DFT results

HSE06 run on NaAl2TaO6 (space group R-3) (remark: doubtful) finished: electron effective mass m* = 1.79 m_0
r2SCAN run on Cu₃MoTi₃ (space group R3m, rhombohedral), external pressure of 4.5 GPa finished: volume change = -3.040 %
HSE12s run on AlB2-type NbB2 (space group P6/mmm), +2.4% biaxial strain in the (10-10) plane finished: near-Fermi-level density of states (DOS, window half-width ≈ 0.2 eV) = 0.309 states/eV per atom, average Fermi velocity = 9.424 10⁵ m/s
WC run on Sr2FeMoO6 (space group I4/m) finished: near-Fermi-level density of states (DOS, window half-width ≈ 0.2 eV) = 0.175 states/eV per atom, electron spin polarization in an energy window around E_F = -99.99 %, maximum site-projected spin moment = 3.672 μB
HSE12 run on Pd₂SbZr (space group P6₃/mmc, hexagonal), fixed ZrNi₂Sb cell finished: near-Fermi-level density of states (DOS, window half-width ≈ 0.2 eV) = 0.357 states/eV per atom
r2SCAN run on D022 Pd₃Ta (space group I4/mmm, tetragonal) finished: formation enthalpy = -0.5 eV atom⁻¹; vs experimental value: formation enthalpy -144.4 kJ/mol (direct synthesis calorimetry at 1473 K)
HSE06 run on AlMn₂Pb (space group P4/mmm, tetragonal), fixed Mn₂GaAl cell finished: net spin moment = 1.6 μ_B/atom
LDA run on Cu₂MgPd₃ (space group P3̄m1, trigonal), +4.5% biaxial (101̄0) strain at constant perpendicular cell length finished: near-Fermi-level density of states (DOS, window half-width ≈ 0.2 eV) = 0.222 states/eV per atom, total energy per atom referenced to zero strain = 55.99 meV atom⁻¹, direction-averaged in-plane stress σ_ip (positive for tension) = 13.52 GPa
r2SCAN run on Ag₂GeS₄Sr (space group Pmn2₁, orthorhombic) finished: calculated minimum vertical band gap = 2.025 eV
PBEsol run on AuCaP (space group I4̄m2, tetragonal) finished: mass density = 7.148 g/cm3, average nearest-neighbour interatomic distance = 2.602 Å, lattice constant a = 4.117 Å, lattice constant c = 14.69 Å, ⟨d⟩ from the Ca site to its 12 NNs = 3.173 Å
optPBE-vdW run on CdMgRh₈Si₂Zn₄ (space group I4/mmm, tetragonal) finished: near-Fermi-level density of states (DOS, window half-width ≈ 0.4 eV) = 0.373 states/eV per atom
MEAM (force field) run on Ni₅V (space group Cmmm, orthorhombic) (remark: doubtful: it relaxed to a cell whose proportions differ from the given one's by over 8%) finished: shear modulus (VRH average) = 115.0 GPa, E_VRH = 288.6 GPa, Poisson's ratio ν_H in the Hill approximation = 0.255, longitudinal wave speed c_L in a polycrystal = 6.535 km/s, S-wave velocity of the polycrystalline material = 3.748 km/s, Debye characteristic temperature from elastic data = 546.9 K
HSE06 run on CSbV₂ (space group P6₃/mmc, hexagonal), fixed Ti₂CSb cell finished: near-Fermi-level density of states (DOS, window half-width ≈ 0.2 eV) = 0.530 states/eV per atom
HSE06 run on AsGa₅P₂Sb₂ (space group I4̄m2, tetragonal), ε_biax = -2% in the (001) plane finished: calculated minimum vertical band gap = 1.080 eV
r2SCAN run on C₉H₉ClO₃ (space group P2₁, monoclinic), external pressure of 2 GPa (remark: doubtful) finished: electron effective mass m* = 4.58 m_0
PBEsol run on AlHfTi (space group P6₃/mmc, hexagonal) finished: near-Fermi-level density of states (DOS, window half-width ≈ 0.2 eV) = 1.110 states/eV per atom, shear modulus (VRH average) = 57.15 GPa, E_VRH = 147.9 GPa, single-crystal elastic constant C11 = 200.5 GPa, single-crystal elastic constant C12 = 117.5 GPa, single-crystal elastic constant C13 = 48.87 GPa
PBEsol run on Hg₃Ni₆TaV₂ (space group Cmmm, orthorhombic) finished: Debye characteristic temperature from elastic data = 295.2 K
PET-OMat-S (machine-learned potential) run on CeNiPb (space group P63/mmc) finished: shear modulus (VRH average) = 20.13 GPa, E_VRH = 55.29 GPa, single-crystal elastic constant C11 = 115.3 GPa, single-crystal elastic constant C12 = 96.55 GPa, single-crystal elastic constant C13 = 55.48 GPa, single-crystal elastic constant C33 = 68.46 GPa
TASK run on BrCoLaNb₂O₇ (space group P4/mmm, tetragonal), ε_biax = -0.75% in the (001) plane finished: near-Fermi-level density of states (DOS, window half-width ≈ 0.4 eV) = 0.238 states/eV per atom, electron spin polarization in an energy window around E_F = -97.90 %, maximum site-projected spin moment = 2.689 μB
EAM (force field) run on Ag9Cu (space group C2/m), -1% uniaxial strain along [001] finished: total energy per atom referenced to zero strain = 0.447 meV atom⁻¹, uniaxial normal stress (compression negative) = -0.887 GPa
r2SCAN run on FeCu2 (space group Fmmm), -0.75% biaxial strain in the (001) plane (remark: not the ground state) finished: near-Fermi-level density of states (DOS, window half-width ≈ 0.4 eV) = 0.762 states/eV per atom, maximum site-projected spin moment = 2.690 μB
r2SCAN run on Ag4Ga5Al (space group P4/mmm) (remark: doubtful) finished: near-Fermi-level density of states (DOS, window half-width ≈ 0.2 eV) = 0.277 states/eV per atom
PBEsol run on O₄TaY (space group P2₁, monoclinic) finished: lattice constant a = 5.134 Å, lattice constant b = 5.180 Å, lattice constant c = 5.338 Å, mass density = 7.880 g/cm3, average nearest-neighbour interatomic distance = 2.036 Å, angle between the a and c axes of the conventional cell = 97.61 deg; vs experimental value: O4TaY (phase not stated): density 7.5 g/cm³ (Nb-activated phosphor)
AM05 run on Mg₃S₂Te (space group P6₃mc, hexagonal) finished: formation enthalpy = -1.1 eV atom⁻¹